How well do first-principles methods describe Dy3Ni7B2 (P63/mmc)?

Lattice constant c. Calculations give 14.27 Å with GGA-PBE. Measurements give 14.331 Å (298 K) and 14.315 Å (298 K).

Lattice constant a. Calculations give 5.068 Å with GGA-PBE. Experiment gives 5.078 Å (diffraction) and 5.08 Å (298 K).

Volume. Calculations give 13.23 Å³/atom with GGA-PBE and 12.95 Å³/atom with r2SCAN meta-GGA. In the lab it is 13.33 Å³/atom (diffraction).